Calculated properties

Q: What does LDA give for wurtzite ZnSe in P63mc (+1% biaxial strain in the (11-20) plane)?
A: The calculated energy gap is 1.28 eV.
Experiment gives unstrained ZnSe (P63mc) a band gap of 2.79 eV (single crystal, 295 K, photoconductivity maximum).

Q: What does HSE06 give for AlN in Fm-3m (-1% biaxial strain in the (110) plane)?
A: The calculated energy gap is 6.04 eV.
Experiment gives unstrained AlN (phase not stated) a band gap of 6.2 eV (298 K, second group's measurement, ±0.1 eV, optical absorption).

Q: What does M05-2X give for CuAgCdSnS4 in I-4?
A: The calculated energy gap is 3.63 eV.

Q: What does AM05 give for ordered K0.5Rb1.5PtH2 in P-4m2 (-1.6% [100] uniaxial strain)?
A: The calculated energy gap is 1.82 eV.

Task: estimate the HSE06 result for ordered AlP0.6As0.4 in Cm (under an applied pressure of 2 GPa).
Answer: calculated energy gap 2.06 eV

Task: estimate the r²SCAN+SOC result for TaNi2Al in Fm-3m.
Answer: calculated energy gap 0.00 eV
In the lab, TaNi2Al (Fm-3m) shows a band gap of 0 eV (Heusler, a metal, no gap).

Task: estimate the HSE06 result for Zr3Mg2 in R-3m (on the lattice of Ti3Mg2).
Answer: calculated energy gap 0.00 eV

Task: estimate the HISS+SOC result for ScZr4NbSi4 in P4/m.
Answer: calculated energy gap 0.00 eV

Task: estimate the HSE06 result for ordered TaGe0.5Si1.5 in P4/nmm.
Answer: calculated energy gap 0.00 eV
In the lab, TaGe0.5Si1.5 (alloy) shows a band gap of 0 eV (metallic, no gap).

Task: estimate the HSE06 result for NbV2RuN4 in P3m1.
Answer: calculated energy gap 0.00 eV

Task: estimate the r²SCANh result for BaB2SnO6 in R-3.
Answer: calculated energy gap 5.59 eV

Task: estimate the r2SCAN result for CuAuSn in I4/mmm (+1.5% [110] uniaxial strain).
Answer: calculated energy gap 0.00 eV

Task: estimate the optB88-vdW result for ReVS3Se in P3m1.
Answer: calculated energy gap 0.00 eV

Q: What does LDA give for TiAs2O6F2 in P-3m1 (remark: doubtful: it relaxed to a cell whose proportions differ from the given one's by over 8%)?
A: The calculated energy gap is 2.14 eV.

Q: What does HISS give for Sc3Ti3Ru2Al4 in I4/mmm (+6.75% shear strain between [100] and [001])?
A: The calculated energy gap is 0.00 eV.

Q: What does LDA give for TiRu2RhAl2 in Cmmm (+1.2% [010] uniaxial strain)?
A: The calculated energy gap is 0.00 eV.

Task: estimate the HSE06 result for L12 Fe3Ga (+1.5% shear, axes [001] and [110]).
Answer: calculated energy gap 0.00 eV

Q: What does PBEsol give for HfNbC in Fmmm?
A: The calculated energy gap is 0.00 eV.

Q: What does M06 give for CuBiZrS4 in Imma (under an applied pressure of 2 GPa)?
A: The calculated energy gap is 1.54 eV.

Q: What does r2SCAN give for MnFeInGa in Pmmm (under biaxial strain of -2% in the (010) plane)?
A: The calculated energy gap is 0.00 eV.

Task: estimate the HSEsol result for germanium carbide in P-6m2.
Answer: calculated energy gap 1.19 eV

Q: What does MS0 give for ordered In0.5Ga0.5Y2N3 in Cm?
A: The calculated energy gap is 1.38 eV.

Q: What does LDA give for ZnAgGaTe3 in Cm (remark: doubtful: the gap is so narrow that the bands may be crossed or inverted)?
A: The calculated energy gap is 0.06 eV.

Q: What does HSE12s+SOC give for Ti2ZrS5Se in P3m1?
A: The calculated energy gap is 0.28 eV.

Task: estimate the optB88-vdW result for ZrNbN2 in Pmmn.
Answer: calculated energy gap 0.00 eV

Task: estimate the HSE06 result for CdZn2STe2 in I-4m2 (uniaxial strain ∥ [001]: +3%, transverse dimensions constant).
Answer: calculated energy gap 1.54 eV

Task: estimate the HSE06 result for ZrAl2Si2 in P-3m1.
Answer: calculated energy gap 0.00 eV

Task: estimate the HISS result for Ta4Nb2C5N in Cm.
Answer: calculated energy gap 0.00 eV

Q: What does AM05 give for Mn2InSn in P4/mmm (remark: not the ground state)?
A: The calculated energy gap is 0.00 eV.

Task: estimate the PBEsol+D3(BJ) result for MgHgZn2Se4 in P-4m2 (-4.5% biaxial strain in the (001) plane).
Answer: calculated energy gap 0.71 eV

Q: What does HSE06 give for In5NP4 in R3m (+1.5% [0001] uniaxial strain)?
A: The calculated energy gap is 0.00 eV.

Q: What does HSE06 give for Ac2SeSBr2 in P-4m2?
A: The calculated energy gap is 3.82 eV.